Computed values

Ge2Sb2Te5 (Cm), In_Ge (site 2 of 2), 1 out of 8 | DFT-PBEsol | lattice constant a 13.35 Å | lattice constant b 6.051 Å | lattice constant c 9.409 Å | mean distance from the doped site to its 6 nearest neighbours 3.036 Å | change in volume per atom 0.116 %
ReSTe (F-43m) | DFT-PBEsol | lattice constant a 10.01 Å | density 9.159 g/cm³ | mean distance to the nearest neighbour 2.482 Å | shortest distance between two atoms 2.331 Å; vs observed: a = 10.057 Å (diffraction)
AlIn2GaO6 (P-6m2), Zn substituting for In, 1 in 6 | DFT-PBE | lattice constant a 3.309 Å | lattice constant c 12.07 Å | mean distance from the doped site to its 6 nearest neighbours 2.145 Å | change in volume per atom -1.355 %
BiSbS3 (R3m) | PBE+D3(BJ) | lattice constant a 3.946 Å | lattice constant c 27.28 Å | density 5.782 g/cm³ | mean distance to the nearest neighbour 2.735 Å | mean spacing of the layers 9.095 Å